Calculated properties

lithium tungstate-IV [C2/c, no. 15] by the study of doping limits (r2SCAN, against HSE06's band edges) → n-type Fermi-level pinning position below the conduction band edge 0.59 eV, p-type pinning level E_pin − E_VBM 1.81 eV
ordered PbHf0.125Ti1.875O6 [Cm, no. 8] by B3LYP → formation enthalpy -2.50 eV per atom
(111) intermetallic Y3Al surface [Pm-3m, no. 221] by DFT-r2SCAN (remark: on (111), with the saddle 0.21 eV below the gas) → kinetic barrier to dissociative adsorption of NH3 gas with the r2SCAN meta-GGA 0.00 eV
lead manganese fluoride PbMn2F6 [P-31m, no. 162] by r2SCAN+U → bulk modulus 67 GPa
intermetallic Fe7Ni3 [C2/m, no. 12] by DFT-r2SCAN → mean formation energy of a set of vacancies 1.59 eV
YSiO [P4/nmm, no. 129] by DFT-r2SCAN → elastic shear modulus 44 GPa, Young modulus 114 GPa
hafnium germanide Hf3Ge [P42/n, no. 86], Cu(i) defect by DFT-r2SCAN → binding energy for single-Cu insertion -1.04 eV, V(host + one Cu atom) − V(host) 14.2 Å^3, difference in total cell magnetic moment (with minus without one interstitial Cu atom) 0.00 Bohr magnetons
YGaO3 [R-3] by DFT-r2SCAN → bulk modulus 179 GPa
barium scandium oxide Ba3Sc2O6 [I4/mmm, no. 139] by r2SCAN+rVV10 → elastic shear modulus 50 GPa, Young modulus 129 GPa
(221) intermetallic LaPd3Pt2 surface [Cmmm, no. 65] by DFT (LDA) → surface formation energy 1.81 J/m^2
ordered BeSn0.5Si0.5As2 [I-4, no. 82] by DFT-HSE06 → calculated direct band gap 1.67 eV, calculated band gap with SOC 1.18 eV
Cu2CdGeTe2Se2 [C2] by r2SCAN+rVV10 → elastic shear modulus 23 GPa, Young modulus 62 GPa
Ru4Ir3 [P63/m] by DFT-r2SCAN → elastic shear modulus 183 GPa, Young modulus 469 GPa
PrInO3 [Pnma] by DFT-r2SCAN → mean atomic volume 13.8 A^3/atom
intermetallic La4Ni3Ru [Pmm2, no. 25] by DFT-r2SCAN → bulk modulus 54 GPa
α-magnesium orthogermanate by a hybrid's calculation of manganese's light (HSE06 ΔSCF on r2SCAN+U's structure, scaled to measurement) → E_em(Mn²⁺) 1.917 eV
copper gallium selenide CuGa5Se8 [C2, no. 5] by r2SCAN+rVV10 → bulk modulus 49 GPa
calcium gallate [Pna21, no. 33] by r2SCAN+U, scaled to measurement → Mn²⁺ luminescence energy from r2SCAN+U 2.16 eV
intermetallic ScAgGa [P-6m2, no. 187] by DFT-r2SCAN → maximum on-site magnetic moment 0.17 Bohr magnetons, saturation magnetization 0.06 T, spin polarization ratio at the Fermi energy (absolute value) 39 %, FM stabilisation energy against the most favourable competing order 7 meV per magnetic atom
Ba5Bi3O [I4/mcm] by HSE06 with spin-orbit coupling where it matters, over all directions (remark: without spin-orbit coupling) → conduction-band effective mass 1.44 m_e
(13-1) CuGe2P3 surface [Cc, no. 9] by r2SCAN+rVV10 (remark: may be polar) → surface formation energy 1.07 J/m^2
magnesium zinc telluride MgZn2Te3 [Cc, no. 9], neutral Vac(Te) defect, Te-rich conditions by r2SCAN+rVV10 → E_f 3.46 eV
(110) In2Ba4Te2S5 surface [P4/mbm, no. 127] by DFT-r2SCAN → surface formation energy 0.53 J/m^2
(010) PbZn15Ge16As8P24 surface [P1, no. 1] by DFT-r2SCAN (remark: may be polar) → surface formation energy 0.83 J/m^2